{"formula": "HfSe2", "case": "P substituting for Se in a sheet, 3.12% P", "xc": "GGA-PBE", "vacuum work function [eV]": 5.43}
{"formula": "B2 Cr1", "case": "(11-20)-oriented film, around 7 angstroms thick, outermost chromium swapped out for tungsten", "xc": "LDA", "remark": "doubtful", "vacuum work function [eV]": 5.40}
{"formula": "α-MoB₂", "case": "(10-11) facet, thickness t = 6.1 Å", "xc": "r²SCAN", "vacuum work function [eV]": 4.73}
{"formula": "As2 Au2 Sr1", "sg": "P4/nmm", "case": "(100) facet, thickness t = 6.8 Å", "xc": "GGA-PBE", "vacuum work function [eV]": 4.21}
{"formula": "PtSn4", "sg": "Ccce", "case": "(001) surface, 12.8 Å film", "xc": "GGA-PBE", "vacuum work function [eV]": 4.29, "experiment": "PtSn4 (orthorhombic PtSn4, Ccce): work function = 4.7 eV (film, (010) face, photoemission secondary electron cut-off)"}
{"formula": "Ga1 In1 Se3", "sg": "R3m", "case": "two-dimensional (2D) nanosheet, thickness of 2 layers", "xc": "LDA", "remark": "doubtful", "vacuum work function [eV]": 6.24}
{"formula": "Fe1 Ni3", "case": "(111)-oriented film, around 8 angstroms thick, outermost nickel swapped out for palladium", "xc": "GGA-PBEsol", "remark": "doubtful", "vacuum work function [eV]": 5.26}
{"formula": "Mo1 Ti1", "case": "(010)-oriented film, parent-cubic {110} orientation, thickness of about 12 Å, with replacement of the outermost titanium by aluminum", "xc": "optB88-vdW", "vacuum work function [eV]": 4.36}
{"formula": "Pt2Mo-type VNi2", "sg": "Immm", "case": "(100) surface, 6.2 Å film", "xc": "GGA-PBEsol", "vacuum work function [eV]": 4.49}
{"formula": "Mg3 Sn1", "case": "(0001)-oriented film, around 13 angstroms thick, outermost magnesium swapped out for zinc", "xc": "GGA-PBEsol", "vacuum work function [eV]": 4.26}
{"formula": "FeB-type TiSi", "sg": "Pnma", "case": "(100) facet, thickness t = 9.8 Å", "xc": "GGA-PBE", "vacuum work function [eV]": 2.99}
{"formula": "ordered Hf₀.₅Ti₀.₅Si₂", "sg": "Amm2", "case": "(010) facet, thickness t = 5.4 Å", "xc": "GGA-PBE", "vacuum work function [eV]": 4.47}
{"formula": "TaMoSe2S2", "sg": "Cm", "case": "sheet, 1 layer", "xc": "r2SCAN+rVV10", "remark": "doubtful", "vacuum work function [eV]": 5.60}
{"formula": "GeSb", "sg": "Fm-3m", "case": "(001) surface, 8.6 Å film", "xc": "LDA", "vacuum work function [eV]": 4.61}
{"formula": "Ag1 Pb1 Y1", "sg": "P-62m", "case": "(10-10) facet, thickness t = 19.6 Å", "xc": "LDA", "vacuum work function [eV]": 2.98}
{"formula": "LiSn2As2", "case": "(11-20) film, about 8 Å thick, with Ga for the outermost Sn", "xc": "r²SCAN", "vacuum work function [eV]": 4.60}